Li4PdCdGa2 (R3m, rhombohedral) by DFT (PBE) → volume 15.6 Å³ per atom
SnSi3 (P-4m2) by r2SCAN meta-GGA → volume 23.4 Å³ per atom
Li4Mg2PbSn (R-3m, rhombohedral), ε_[0001] = -1.5%, uniaxial by DFT (PBE) → volume 18.9 Å³ per atom
2-MnP4 (P-1, triclinic) by PET-OMat-S (machine-learned potential) → volume 14.5 Å³ per atom [observed: volume 14.61 Å³/atom (diffraction)]
stannite CuZn2GaSe4 (I-42m, tetragonal) by PET-OMat-S (machine-learned potential) → volume 23.1 Å³ per atom
SrFe2HfO6 (R3, rhombohedral) by r2SCAN meta-GGA → volume 11.8 Å³ per atom
TiW2 (I4/mmm, tetragonal) by DFT (PBE) → volume 16.1 Å³ per atom
Rb2NaVO4 (P21/m, monoclinic) by PBE+U → volume 18.8 Å³ per atom
WC-type MoN, +1.6% (0001) biaxial strain by DFT (PBEsol) → volume 10.1 Å³ per atom [observed: unstrained MoN (P63mc): volume 10.01 Å³/atom (diffraction)]
ZrSi3C4 (P3m1) by DFT (PBEsol) → volume 11.7 Å³ per atom
Fe2HfTiO6 (R3, rhombohedral), 3 GPa by DFT-LDA → volume 9.4 Å³ per atom
wurtzite GaAs (P63mc), +1.5% biaxial strain in the (0001) plane by PBE+D3(BJ) → volume 23.7 Å³ per atom [observed: unstrained GaAs (F-43m): volume 22.59 Å³/atom (diffraction)]
InAuPdSn (F-43m, cubic) by PET-OMat-S (machine-learned potential) → volume 20.6 Å³ per atom
MgPb2S2Se (Imm2, orthorhombic), -4.5% (001) biaxial strain by DFT (PBEsol) → volume 22.7 Å³ per atom
Si3C2Ge (P3m1), at 15 GPa by MACE-MPA-0 (machine-learned potential) → volume 12.1 Å³ per atom
KCoO2 (I-42d, tetragonal) by PET-OMat-S (machine-learned potential) → volume 15.6 Å³ per atom [observed: KCoO2 (P4/nmm): volume 14.36 Å³/atom (diffraction)]